First-principles data

Q: What does r²SCAN give for ordered CuAl0.5Ga0.5O2 in #44 (-1% isotropic strain within the (001) plane)?
A: The conduction-band effective mass is 0.59 mₑ.

Task: estimate the GGA-PBE result for Al in Fm-3m.
Answer: K0 86 GPa
As measured, Al (Fm-3m) has a bulk modulus of 70 GPa (approximate).

Q: What does GFN1-xTB (tight binding) give for CuPt-ordered InP0.5As0.5 in #160 (+1% strain along the [0001] axis, no transverse cell relaxation)?
A: The strain energy is 0.821 meV/atom and the tension-positive uniaxial stress is 0.951 GPa.

Q: What does r2SCAN+D3(BJ) give for Na6CdI8 in #225?
A: The K0 is 16 GPa.

Q: What does DFT-LDA give for ordered Sr0.5Ca0.5HfO3 in #121 (under biaxial strain of -3.6% in the (001) plane, other dimensions fixed)?
A: The strain energy is 43.15 meV/atom and the mean in-plane stress (negative in compression) is -16.41 GPa.

Task: estimate the PW91 result for delafossite cuprous aluminate in #166.
Answer: heat of formation -2.11 eV/atom

Task: estimate the GGA-PBE result for a 2D slab of chromium silicon telluride (+1% in-plane biaxial strain).
Answer: ionization potential (IP) 5.11 eV

Task: estimate the GGA-PBE result for TaTiN2 in P4/mmm.
Answer: mean carrier speed at the Fermi energy 8.615 10⁵ m/s

Task: estimate the PET-OMat-S (machine-learned potential) result for ZrWTe8 in #89 (+1.6% uniaxial deformation along [110]).
Answer: strain energy 1.101 meV/atom and tension-positive uniaxial stress 0.703 GPa

Q: What does B3LYP give for BAlN2 in #156?
A: The calculated minimum direct energy gap is 6.791 eV.

Q: What does MACE-MPA-0 (machine-learned potential) give for Cs2HgSe in #221?
A: The G_VRH is 3.89 GPa, the Young's modulus (Voigt–Reuss–Hill average) is 9.94 GPa, the Γ-point frequency of the computational cell's topmost phonon branch is 125.7 1/cm and the energy difference ΔE with respect to the Fm-3m ordered configuration is 28.29 meV/atom.

Q: What does DFT-LDA give for ZrSi2O6 in C222 (-1.2% biaxial strain in the (001) plane) (remark: doubtful)?
A: The hole eff. mass (directional harmonic avg.) is 1.847 mₑ.

Q: What does GGA-PBEsol give for thortveitite-type Mg2As2O7 in C2/m (-0.8% uniaxial strain along [100]) (remark: without LO-TO splitting)?
A: The highest phonon wavenumber at q = 0 (without LO–TO splitting) is 975 1/cm.
As measured, unstrained Mg2As2O7 (C2/m) has a highest zone-centre phonon of 1006 cm⁻¹ (powder, highest infrared absorption maximum).

Task: estimate the GGA-PBEsol result for Ru2CoNiAl4 in #65.
Answer: volume per atom 12.4 Å³ per atom

Q: What does HSE06@PBE give for Pb2ZrSnO6 in #38 (under biaxial strain of +2% in the (001) plane, other dimensions fixed)?
A: The calculated bandgap energy is 3.33 eV.

Q: What does rev-vdW-DF2 give for Sn2Si4C3Ge3 in #156 (+1.6% uniaxial deformation along [1-100])?
A: The lattice parameter a is 3.421 Å, the c is 21.15 Å, the calculated density is 4.723 g cm⁻³, the average distance from each atom to its closest neighbor is 2.134 Å, the minimum first-shell distance around Sn is 2.104 Å and the distance from tin to the furthest atom in its first coordination sphere is 2.283 Å.